LDA gives CdZnS2 [P3m1] (+3% (11-20) biaxial strain) a hole mass (harmonic mean over directions) of 0.404 m_e, an energy relative to the unstrained cell of 13.90 meV/atom and a mean in-plane stress, positive in tension of 3.463 GPa.
GGA-PBE gives Na2LiGa3S3Se3 [P31c] a volume of 20.1 Å³ per atom.
GGA-PBEsol gives Na2PdAs2 [Cmcm] a shear modulus (Hill average) of 12.32 GPa, a Young's modulus (Hill average) of 32.40 GPa, a Poisson's ratio (Hill average) of 0.315, a longitudinal speed of sound in a polycrystal of 3.181 km/s, a transverse speed of sound in a polycrystal of 1.653 km/s and an elastic Debye temperature of 195.8 K.
mBJ predicts that NaLiSb2Se4 [Pmm2] (-1% uniaxial strain along [001]) (remark: doubtful: the result may have an error that comes from the set-up or the analysis) has a mean electron mass of 0.08 electron masses.
PBE+D3(BJ) gives NbMoSe3S [P3m1] a density of 6.407 g/cm³, a mean distance to the nearest neighbour of 2.520 Å, a lattice constant a of 3.314 Å, a lattice constant c of 12.48 Å and a mean distance from the Nb site to its 6 nearest neighbours of 2.575 Å.
PW91 gives a 2D sheet of calcium diiodide (CaI2) a mean in-plane Young's modulus of the sheet of 17.06 N/m.
GGA-PBEsol gives Ba2ZrTiO6 [Fm-3m] (+1.5% (001) biaxial strain) a density of 6.133 g/cm³, a mean distance to the nearest neighbour of 2.177 Å, a shortest distance from Ti to its first shell of neighbours of 1.955 Å, a longest distance from Ti to its first shell of neighbours of 2.012 Å and a strain normal to the (001) plane of -0.864 %.
GGA-PBE gives TiVSi4 [F222] (-1.2% (100) biaxial strain) a longest distance from Ti to its first shell of neighbours of 2.717 Å and a strain normal to the (100) plane of 0.425 %.
GGA-PBE gives InGa2AlSb2As2 [Cm] (under 1 GPa) a longest distance from Sb to its first shell of neighbours of 2.813 Å and a change in volume of -1.912 %.
r²SCAN predicts that NiPS3 [C2/m] (-1% biaxial strain in the (001) plane) has a hole mass (harmonic mean over directions) of 0.996 m_e and a largest spin moment on one atom of 1.344 μB. As measured, unstrained NiPS3 (C2/m) has an ordered moment of 1.05 μB (for Ni, by neutron diffraction).
r²SCAN gives AlInGa2O6 [P-3m1] (+0.75% (10-10) biaxial strain) a theoretical smallest direct gap of 2.542 eV.
GGA-PBE predicts that a 2D sheet of Sn3SSe5 has a mean distance to the nearest neighbour of 2.696 Å, a height between the outermost atoms of 3.240 Å, a lattice constant a of 3.844 Å, a lattice constant b of 19.94 Å and a mean distance from the Sn site to its 6 nearest neighbours of 2.720 Å.
GGA-PBE predicts that Y2ScGaN4 [P2/m] has a mean electron mass of 0.22 electron masses.
LAK gives CaMnCoP2 [I-4m2] a theoretical band gap of 0.00 eV.
GGA-PBEsol predicts that Sc3BSn [Pm-3m] (at the lattice parameters of Sc3BPb) has a longitudinal speed of sound in a polycrystal of 6.343 km/s, a transverse speed of sound in a polycrystal of 4.002 km/s and an elastic Debye temperature of 484.8 K.
MACE-MPA-0 (machine-learned potential) predicts that 2H delafossite copper(I) gallium oxide has an energy of formation of -1.47 eV per atom.
HSE06@PBE predicts that HfSiO4 [P-3m1] has a theoretical smallest direct gap of 5.465 eV.
GGA-PBE gives YScInN3 [Imm2] (-1.6% (001) biaxial strain) a theoretical smallest direct gap of 1.332 eV.
MACE-MPA-0 (machine-learned potential) predicts that gallium orthotantalate (GaTaO4) [I4_1/amd] has a volume of 11.3 Å³ per atom.
GLLB-SC predicts that 8H-zinc monosulfide [P6_3mc] (+1% (0001) biaxial strain) has a mean electron mass of 0.20 electron masses. Measurements on unstrained ZnS (hexagonal (C6v)) find an electron mass of 0.28 m_e (single crystal).
HSE06@PBE predicts that Na2PtO2 [Immm] (+1.2% biaxial strain in the (001) plane) has a theoretical band gap of 3.02 eV.
GGA-PBE gives GaSbP2 [P-4m2] a volume of 25.5 Å³ per atom.
GGA-PBEsol gives ditantalum silicide (Ta2Si) [I4/mcm] (+1% (100) biaxial strain) (remark: doubtful: it includes the strain energy of another functional's geometry) an energy relative to the unstrained cell of -1.916 meV/atom.
r²SCAN predicts that Al5P4As [Cm] has a theoretical smallest direct gap of 2.147 eV.